According to GGA-PBE, metacinnabar (mercury sulfide) has a cell volume per atom of 27.0 Å³ per atom. In experiments on it, the volume is 25.05 Å³/atom (diffraction). At the GGA-PBEsol level, B3 beryllium sulfide (+3% uniaxial strain along [111]) shows a computed electronic band gap of 2.85 eV. Measurements on unstrained BeS (F-43m) find a band gap of 5.5 eV.